Simulation summary

cubic LaPt3 (Pm-3m) by PET-OMat-S (machine-learned potential) → mean atomic volume 19.0 Å^3/atom [lab value: volume = 16.91 Å³/atom (diffraction)]
rhombohedral MnVO3 (R-3) by SevenNet-0 (machine-learned potential) → mean atomic volume 11.1 Å^3/atom
1T-NiTe2 by PBE+D3(BJ) → mean atomic volume 21.7 Å^3/atom [lab value: volume = 22.94 Å³/atom (diffraction)]
tetragonal Li3CuO3 (P42/mnm), (001)-plane biaxial strain: -3% by PBE → mean atomic volume 9.6 Å^3/atom
alpha-NbPd3 by LAK → mean atomic volume 16.4 Å^3/atom [lab value: volume = 15.01 Å³/atom (diffraction)]
CdHgZn2S4 (Cm), -2.4% biaxial strain in the (010) plane by PET-OMat-S+D3(BJ) (machine-learned potential) → mean atomic volume 21.9 Å^3/atom
orthorhombic NiCuZn2 (Pmmm), (010)-plane biaxial strain: +2.4% by vdW-DF-cx → mean atomic volume 12.0 Å^3/atom
tetragonal Pb2TiSnO6 (P4/mmm), at a pressure of 15 GPa by PBE → mean atomic volume 12.3 Å^3/atom
WMoCSi (Pmm2), -0.5% biaxial strain in the (100) plane by PBE → mean atomic volume 12.9 Å^3/atom
2H-Si0.5Ge0.5 by Tersoff (force field) → mean atomic volume 21.3 Å^3/atom
GaSb by optB88-vdW → mean atomic volume 29.8 Å^3/atom
In3GaN4 (Pm), +0.75% biaxial strain in the (001) plane by CHGNet 0.3.0+D3(BJ) (machine-learned potential) → mean atomic volume 14.6 Å^3/atom
tetragonal ZrMoN2 (P4/mmm) by MS2 → mean atomic volume 11.0 Å^3/atom
GeSi2 (P3m1) by r2SCAN → mean atomic volume 20.9 Å^3/atom
trigonal ordered Ge0.25Si0.75O2 (P312), ordered P312 structure with 38% unlike-atom pairs by PBEsol → mean atomic volume 16.3 Å^3/atom
cubic CsW2N6 (Fd-3m) by PET-MAD-S 1.6 (machine-learned potential) → mean atomic volume 17.7 Å^3/atom